First-principles data

crystal, space group, case, theory, remark, result, experiment
GaPt₆Nb, No. 123, -, "r²SCAN, harmonic", -, lowest zone-centre optical mode frequency calculated with r2SCAN (negative if imaginary) 73 cm⁻¹; highest Γ-point phonon frequency without LO-TO splitting (r2SCAN) 211 cm⁻¹; DFT (r2SCAN) frequency of the lowest-lying period-doubling lattice mode (imaginary taken as negative) 26 cm⁻¹; r2SCAN most negative phonon frequency (0 if no imaginary modes) 0 cm⁻¹; highest phonon frequency calculated with r2SCAN 215 cm⁻¹; phonon DOS centroid (r2SCAN) 121 cm⁻¹, -
AlRbP, No. 12, -, r²SCAN+rVV10, -, total magnetic moment per atom 0.00 μB per atom, -
Hg₅Ac₂, No. 72, -, DFT (r2SCAN), -, mean interband contribution to Im ε between 800 and 2500 nm 49.6; spectrally averaged (700–1350 nm) volume-normalised absorption of a small nanosphere in water 4.4 μm² per μm³; spectrally averaged (400–700 nm) volume-normalised absorption of a small nanosphere in water 20.6 μm² per μm³, -
Sc4NiRh, I422, (312) surface, DFT (r2SCAN), -, surface energy per unit area 1.38 J m⁻², -
Lu₂BaO₄, No. 62, -, DFT (r2SCAN), -, calculated density 8.76 g/cm^3; decomposition energy (negative if stable) -5 meV/atom; cohesive energy 6.69 eV atom⁻¹, -
Mg3Nb6O11, P-3m1, "gap: own, wavelength: 532, pitch: 239, height: 266", "Meep, on r²SCAN", -, efficiency η of a metalens zone (λ = 532 nm) 10.3 %, -
Cd2TeSe, R3m, -, r²SCAN+rVV10, -, total magnetic moment per atom 0.00 μB per atom, -
Mg4CdS5, I-4m2, (001) surface, DFT (r2SCAN), -, surface energy per unit area 0.72 J m⁻², -
Mn₂ErGe₂, No. 139, -, DFT (r2SCAN), 4f moments left out, largest atomic magnetic moment 3.48 Bohr magnetons; magnetic polarization J 0.00 T; magnitude of the spin polarization at the Fermi level 0.00 %; FM stabilisation energy against the most favourable competing order -50 meV per magnetic atom, "ordered moment = 7.7 μB (for Er, 4.2 K, neutron powder diffraction)"
CuFeO3, R-3, "double counting: fixed, bands: pbesol, kelvin: 600, wavelength: 633", PBEsol+DMFT at 600 K with no U on the anions and a fixed double counting, "as a metal, which may be false", calculated paramagnetic-state gap in the dynamical mean-field theory calculation of optical properties 0.0 eV; DMFT reflectance at 633 nm 50 %; DMFT absorption coefficient at 633 nm 53.1 per μm; DMFT optical spectral weight below 0.5 eV relative to band theory 94 %; fraction of incident solar energy absorbed by the flat metal surface in DMFT 45 %; DMFT-calculated visible light transmission (VLT) through a 10 nm metal layer 40 %, -
thortveitite-type indium germanate, No. 12, -, DFT (r2SCAN), -, total magnetic moment per atom 0.00 μB per atom, -
Si2(CN2)N2, Aea2, -, DD-r²SCANH, -, "smallest vertical gap relative to the band gap E_g, both from DD-r2SCANH 0.06 eV", -
Nb₂ZrC₂, No. 166, -, DFT (r2SCAN), -, cell volume per atom 13.7 A^3/atom, -
Ca₂SrO₃, No. 164, -, hybrid DFT (HSE06), -, cell volume per atom 14.9 A^3/atom, -
Sr₅Sb₂O₂, No. 46, -, hybrid DFT (HSE06), -, calculated minimum direct band gap 2.04 eV, -
In₂Y₂Te, No. 166, -, "r²SCAN, for the best-conducting or the mean polarisation", above a zero of ε1 at 2.79 eV that is too damped to count, lowest plasmon energy (best-conducting or mean polarization) 13.31 eV, -
Sc₂YN₃, No. 164, -, "derived from AMSET without the carriers' screening of phonons (r²SCAN's bands fitted to HSE06's, with spin-orbit coupling), and from the phonons' Boltzmann equation (r²SCAN)", -, maximum figure of merit zT under electron doping at 300 K based on the computed lattice thermal conductivity 0.05, -
Pb₂TeS, No. 166, -, hybrid DFT (HSE06), -, calculated minimum direct band gap 1.05 eV, -
PbBa₂O₃, No. 14, "wavelength: 355, thickness: 2000, diameter: 50, bias: 3, gap: HSE06, bands: semilocal", AMSET (on r²SCAN's bands), -, electron mobility (μ_e) in the PD 4.0 cm² V⁻¹ s⁻¹; μ_h (photodiode) 8.5 cm² V⁻¹ s⁻¹, -
Th₇Te₁₂, No. 174, (213̄0) surface, r²SCAN+rVV10, perhaps lowered by a distortion, surface energy per unit area 0.76 J m⁻², -
Nb4NiGe, P4/mcc, "(101) surface, no spin", DFT (r2SCAN), -, surface energy per unit area 2.39 J m⁻², -
SrSiO3, P-1, -, DFT (r2SCAN), -, formation energy -3.25 eV atom⁻¹, SrSiO3 (C2/c): formation enthalpy = -1633.9 kJ/mol (298 K)
lead metaniobate, No. 15, -, hybrid DFT (HSE06), -, total magnetic moment per atom 0.00 μB per atom, -
AgIrNd₂, No. 11, -, DFT (r2SCAN), -, rigidity modulus 21 GPa; modulus of elasticity 58 GPa, -
Bi₃Ba₅O₁₁, No. 38, (1 2 0) surface, r²SCAN+rVV10, perhaps lowered by a distortion, surface energy per unit area 0.51 J m⁻², -
YOHS, No. 62, -, DFT (r2SCAN), -, total magnetic moment per atom 0.00 μB per atom, -
In₂ZnGeAs₄, No. 121, (2 1 1) surface, r²SCAN+rVV10, -, surface energy per unit area 0.80 J m⁻², -
AuPtEr₂, No. 26, -, DFT (r2SCAN), 4f moments left out, total magnetic moment per atom 0.00 μB per atom, -
Ca2Bi, I4/mmm, -, r²SCAN+rVV10, -, formation energy -0.94 eV atom⁻¹, -
InSc₅, No. 63, -, DFT (PBEsol), -, cell volume per atom 22.8 A^3/atom, -
SnCdNa₂S₄, No. 82, temperature: 100, "self-consistent phonons (a learned potential corrected by r²SCAN+rVV10, on DFT's structure as the potential relaxed it when warm)", -, "minimum static SCPH frequency in the supercell at 100 K with a machine-learned potential corrected to r2SCAN -15 cm⁻¹; lowest static phonon frequency among unit-cell-doubling modes at 100 K from SCPH using an r²SCAN-corrected interatomic potential -8 cm⁻¹; static frequency of the lowest Γ-point optical phonon at 100 K from SCPH with an r2SCAN-corrected potential 75 cm⁻¹; static frequency of the lowest zone-center optical phonon, if polar, at 100 K (SCPH, r2SCAN-corrected potential) 75 cm⁻¹; σ^A (100 K, SCPH, r²SCAN-corrected MLIP, incl. zero-point motion) 0.22; volume at 100 K from SCPH with an r2SCAN-corrected machine-learned potential 25.65 A^3/atom", -
InCdPSe, No. 31, -, r²SCAN+rVV10, -, bulk modulus 61 GPa, -